DFT results

crystal & space group & case & method & remark & result & experiment \\
\hline
B1 KF & - & - & MS2 & doubtful & hole effective mass m_h* harmonically averaged over directions 2.972 m₀ & - \\
Ga2SeS & - & sheet, +1.5% equibiaxial in-plane strain & PBE & doubtful & ionization potential (IP) 5.82 eV & - \\
rhombohedral Cd6Se5Te & R3 & uniaxially strained by +1% along [0001] & PBEsol & - & average transverse strain -0.323 % & - \\
trigonal AgBiSe2 & P3m1 & - & MACE-MPA-0 (machine-learned potential) & - & cell volume per atom 32.8 Å³ per atom & AgBiSe2 (R-3m): volume 24.77 Å³/atom (diffraction) \\
NbW2Ta & P4mm & - & r2SCAN & doubtful: it includes the strain energy of another functional's geometry & formation enthalpy -0.05 eV atom⁻¹ & - \\
orthorhombic Ba4HfSnTi2O12 & Amm2 & - & MACE-MPA-0 (machine-learned potential) & - & cell volume per atom 14.1 Å³ per atom & - \\
monoclinic CoPdSi2 & P21/m & constrained to the PtPdSi2 lattice & PBE & - & average distance from each atom to its closest neighbor 2.392 Å; Co-site bond length averaged over the 10 nearest neighbours 2.623 Å & - \\
rhombohedral MgZnO2 & R-3m & (0001) biaxial strain, ε = -1% & PBE & - & lowest optical phonon frequency at Γ (imaginary shown as negative) 180.6 cm^-1 & - \\